compound & space group & system & observed & method & remark & volume [Å³/atom] \\
\hline
BaCaTiSnO6 & F-43m & - & - & HSE & - & 13 \\
PdIn2 & I4/mcm & - & - & GGA-PBEsol & - & 20 \\
platinum sulfide PtS & P4₂/mmc, no. 131 & - & volume = 18.36 Å³/atom (diffraction) & GGA-PBEsol & - & 18 \\
manganese telluride MnTe₂ & P6₃/mmc, no. 194 & - & MnTe2 (Pa-3): volume = 27.89 Å³/atom (diffraction) & LDA & not the ground state & 24 \\
BaGa4 & I4/mmm & - & volume = 22.48 Å³/atom (diffraction) & r²SCAN+D3(BJ) & - & 22 \\
GaIn₃PSb₃ & R3m, no. 160 & at 0.5 GPa & - & HSE & - & 31 \\
SrMgHfPt2 & I-4m2 & - & - & GGA-PBEsol & - & 22 \\
intermetallic NiAg & R-3m, no. 166 & - & - & GGA-PBEsol & - & 14 \\
strontium nickel silicide SrNiSi & P4/nmm, no. 129 & - & - & MS-B86bl & - & 24 \\
intermetallic Ti₂Au₃ & P4/nmm, no. 129 & - & - & MACE-MPA-0 (machine-learned potential) & - & 17 \\
GaBAs2 & P-4m2 & at 9 GPa & - & PET-OMAD-S+D3(BJ) (machine-learned potential) & - & 16 \\
intermetallic Ca₃La₂ & R-3m, no. 166 & at 2 GPa & - & r²SCAN & - & 38 \\